As measured, Gd(OH)2Cl (P21/m) has a volume of 12.16 Å³/atom (293 K, diffraction). According to r2SCAN+rVV10, Gd(OH)2Cl (space group P4mm, no. 99) has a cell volume per atom of 14.5 A^3/atom.
At the r2SCAN+rVV10 level, Li2CuN (space group P6/mmm, no. 191) shows a cell volume per atom of 10.6 A^3/atom.
According to r2SCAN+rVV10, Hf3Zr2MnSb3 (space group P6_3/mcm, no. 193) has a formation energy of -0.54 eV per atom.
At the HSE06 hybrid DFT level, CaBiO2(NO2) (space group Cm) shows a total magnetic moment per atom of 0.00 μB per atom.
At the DFT (PBE) level, Ni3Al4 (space group P4/mmm) shows a cell volume per atom of 13.5 A^3/atom.
According to r2SCAN+rVV10, CsCuSe (space group R-3c) has a cell volume per atom of 35.0 A^3/atom.
At the HSE06 hybrid DFT level, RbLiHfF6 (space group Cmcm, no. 63) shows a calculated Eg of 9.41 eV.
At the r2SCAN+rVV10 level, Mg2TiO3(TeO3) (space group P-3, no. 147) shows a density ρ of 4.30 g/cc, a decomposition energy ΔEd (compound minus competing phases) of 18 meV atom⁻¹ and an atomisation energy per atom of 5.42 eV per atom.